First-principles data

compound & space group & functional & modulus of rigidity (G) [GPa] & elastic modulus (E) [GPa] & expt. \\
\hline
orthoenstatite magnesium metasilicate & - & DFT (r2SCAN) & 79 & 191 & shear modulus = 75.7 GPa (295 K, Voigt-Reuss-Hill average of measured elastic constants); MgSiO3 (phase not stated): Young's modulus = 90 GPa (ceramic) \\
Ag1 As1 In2 Te2 & I-4m2 & DFT (r2SCAN) & 17 & 46 & - \\
As1 Cu1 In2 Te2 & Cm & r²SCAN+rVV10 & 23 & 60 & - \\
MnFe6Ga6 & Immm & DFT-PBEsol & 78 & 199 & - \\
FeVO4·H2O & P-1 & r²SCAN+U & 41 & 102 & - \\
Cl3 Li1 Mn1 & R-3 & DFT (r2SCAN) & 15 & 40 & - \\
Ga1 In1 N2 & I-42d & DFT (r2SCAN) & 79 & 204 & - \\
K4 Nb1 O12 Ta3 & R-3m & DFT (r2SCAN) & 132 & 327 & - \\